compound  symmetry  theory  cell volume per atom [Å³ per atom]  measured
Li2O3Te  P21/c  r²SCAN+rVV10  12.3  Li2O3Te (C2/m): volume = 27.53 Å³/atom (diffraction)
CaPtZr  F-43m  DFT (PBEsol)  23.9  -
BiRhSe  P213  DFT (PBEsol)  20.6  -
CuHgRa2  Amm2  DFT (r2SCAN)  38.8  -
CuTe2Y  P3m1  HSE06+D3  26.8  -
NaP2Rh2  I4/mmm  DFT (r2SCAN)  17.7  -
Nb2TeSI2  Imm2  r²SCAN+rVV10  27.0  -
N6Pa3Sc  R-3  DFT (r2SCAN)  15.1  -
BeF3Na  C2/c  r²SCAN+rVV10  11.5  -
O5TaV  Cmcm  r²SCAN+rVV10  11.9  O5TaV (Pnma): volume = 16.19 Å³/atom (diffraction)
Li3Pd2Cu  P-3m1  DFT (r2SCAN)  13.5  -
Ba3Ge2C6H3  P-6m2  DFT (r2SCAN)  16.3  -